DFT results

formula, symmetry, system, experiment, method, remark, result
NbMo₂Se₄Te₂, -, "neutral tellurium-on-selenium antisite defect (next to 2 Mo and 1 Nb) in a sheet, relative to the pure elements, supercell of 27 atoms", -, DFT (PBEsol), -, ΔE_f 0.67 eV
HfTe, -, "film, in (112̄0) orientation,, approx. thickness 7 Å, S instead of the outermost Te", -, r2SCAN meta-GGA, -, E_vac − E_CBM 3.39 eV
Ba₂LaNbO₆, "C2/m, No. 12", "bismuth at the niobium position, 1 in every 4 substituted", -, HSE06 hybrid DFT, -, cell parameter a 10.54 angstrom; unit-cell parameter b 6.107 angstrom; cell length c 6.168 angstrom; mean distance between the dopant and its 6 nearest neighbours 2.086 angstrom; volume change per atom 1.278 %
LaSi₂TaO₈, "I4̄, No. 82", "neutral silicon self-interstitial, supercell of 24 atoms", -, DFT-LDA, "doubtful: a missing or small moment may come from starting with too little spin, or none", maximum site-projected spin moment 0.001 μB
KAlSeTe, "I2₁2₁2₁, No. 24", -, -, r2SCAN meta-GGA, -, E_f -1.10 eV per atom
MoAl₁₂, "Im3̄, No. 204", "neutral aluminum-on-molybdenum antisite defect, supercell of 52 atoms", -, r2SCAN meta-GGA, -, average outward breathing displacement of the defect's nearest neighbours 0.080 angstrom; maximum change in position of a host atom 0.084 angstrom
SrIrCuZn, "R3m, No. 160", "(112̄0) facet, 10.7 Å slab", -, DFT-LDA, -, "near-Fermi-level density of states (DOS, window half-width ≈ 0.2 eV) 0.439 states/eV per atom"
paraelectric antimony sulfide iodide, "Pnma, No. 62", "cadmium at the antimony position, 1 in every 8 substituted", "undoped SbSI (paraelectric orthorhombic Pnma): band gap = 1.89 eV (single crystal, 300 K, optical absorption spectroscopy)", optB88-vdW, -, theoretical largest gap near E_F 1.602 eV; theoretical gap between the highest occupied and lowest unoccupied levels 0.000 eV
MnNi6Ga, P4/mmm, "Fe substituting for Ni (next to 4 Mn and 8 Ni), 1 in 24", -, PBEsol+DMFT, -, maximum long-time d-shell magnetic moment in the paramagnetic phase 3.370 μB; max. d-shell μ_inst 3.575 μB
BaMnS2O8, P321, "neutral O vacancy (4-fold site), 36-atom cell", -, r2SCAN meta-GGA, -, theoretical largest gap near E_F 3.658 eV; theoretical gap between the highest occupied and lowest unoccupied levels 3.658 eV
Ca₂SCl₂, "R3̄m, No. 166", "ultrathin sheet, 3-layer stack", -, PBEsol+D3(BJ), -, ionisation energy 7.06 eV
Hf2Ta3Sb4, Cm, -, -, PET-MAD-S 1.6 (machine-learned potential), -, polycrystalline transverse sound velocity 2.089 km s⁻¹; Debye temperature Θ_D from the average sound velocity 247.6 K
Fe₃Ni₂, "Pmna, No. 53", "(0 0 1) facet, 11.3 Å slab", -, DFT (PBEsol), -, surface energy γ 2.46 J m⁻²
beta-ditantalum nitride, -, "(101̄1) facet, 13.4 Å slab", "bulk Ta2N (hexagonal, P63/mmc): band gap = 0 eV (metallic, no gap)", HSE06 hybrid DFT, -, theoretical band gap 0.00 eV
Li₂RhO₂F, "P3̄m1, No. 164", "neutral rhodium monovacancy, supercell of 54 atoms", -, HSE06 hybrid DFT, -, theoretical largest gap near E_F 2.133 eV; theoretical gap between the highest occupied and lowest unoccupied levels 1.026 eV; net spin magnetic moment per cell 3 μB; maximum site-projected spin moment 0.262 μB
Ba₂Hg, "I4/mmm, No. 139", -, -, r2SCAN+D3(BJ)-ATM+SOC, -, "near-Fermi-level density of states (DOS, window half-width ≈ 0.4 eV) 0.894 states/eV per atom"
AuAgSb, "F4̄3m, No. 216", "neutral antimony monovacancy, supercell of 24 atoms", -, DFT (PBEsol), -, "near-Fermi-level density of states (DOS, window half-width ≈ 0.4 eV) 0.352 states/eV per atom"
LaPd2SbP, P4/nmm, -, -, DFT (PBEsol), doubtful, "near-Fermi-level density of states (DOS, window half-width ≈ 0.2 eV) 0.350 states/eV per atom"
Hf₂PSe, "R3m, No. 160", "arsenic at the phosphorus position, 14.3% As-doped", -, DFT-LDA, -, "near-Fermi-level density of states (DOS, window half-width ≈ 0.4 eV) 0.555 states/eV per atom"
YGe₂TaO₈, "I4̄m2, No. 119", -, -, r2SCAN meta-GGA, -, absorption edge at α = 10 μm⁻¹ 4.589 eV; reflectance (589 nm) 12.37 %; index of refraction at 589 nm 2.085; imaginary refractive index (589 nm) 0.000; index of refraction at 193 nm 2.267; imaginary refractive index (193 nm) 0.867
AgGeSiP₃, "Cm, No. 8", "(0 1 0) facet, 3.8 Å slab", -, WC, -, ionisation energy 5.23 eV
Ti₂Pd₂Au₂InAl, "P4̄m2, No. 115", "neutral aluminum monovacancy, supercell of 32 atoms", -, DFT (PBEsol), "doubtful: the average over energy may be far from the value at the Fermi level itself, and can even change the other way", "near-Fermi-level density of states (DOS, window half-width ≈ 0.4 eV) 0.642 states/eV per atom"
Y₃Ta₆ON₁₁, "Amm2, No. 38", two dopants in close proximity, -, PET-OMAD-S (machine-learned potential), -, defect–defect interaction energy (negative if attractive) 0.105 eV
Cd3Hg2Se4Te, P1, "Cu substituting for Hg (next to 2 Se and 2 Te), 1 in 6", -, B3LYP, doubtful, net spin magnetic moment per cell 0.003 μB; maximum site-projected spin moment 0.001 μB